DFT results

| formula | symmetry | case | measured | method | result |
|---|---|---|---|---|---|
| zirconium monoarsenide | Fm-3m, #225 | - | - | PBEsol, Reuss's bound at 300 K | Reuss bulk modulus at 300 K by PBEsol 124 GPa |
| Na4Nb3SbO12 | R-3, #148 | - | - | r²SCAN | volume 11.8 Å³ per atom |
| chalcopyrite copper indium telluride | - | - | band gap 0.95 eV | HSE | calculated least direct gap 1.02 eV |
| CsPdPtSe3 | C2/m, #12 | gap: own, wavelength: 589, thickness: 500 | - | r2SCAN+rVV10 with independent particles and r2SCAN+rVV10's gap | electronic permittivity by independent particles 11.88 |